Calculated properties

BaAu2SnSeS3 (space group P1, No. 1) / r²SCAN / computed E_gap: 1.2 eV
WP2 (space group Cmc21, No. 36), (100) facet, d_slab = 4.7 Å / GAM / computed E_gap: 0.0 eV [experiment: bulk WP2 (Cmc21): band gap = 0 eV (a metal, no gap)]